Computed values

crystal	space group	system	functional	isotropic average of the lattice thermal conductivity tensor at 300 K (Boltzmann transport, r2SCAN meta-GGA) [W m-1 K-1]	measured
SrNiO2	Cmcm	-	Boltzmann equation in r2SCAN+U	5.66	-
Na2TaNbS4	P-6m2, no. 187	temperature: 300	Boltzmann equation in r2SCAN	13.93	-
Rb2Li2TiTe4	P42/mcm	temperature: 300	Boltzmann equation in r2SCAN+rVV10	0.54	-
rutile germanium oxide	-	temperature: 300	Boltzmann equation in r2SCAN	46.71	GeO2 (P42/mnm): thermal conductivity 52.9 W/(m K) (film, 1100 nm, along c, 300 K, time-domain thermoreflectance)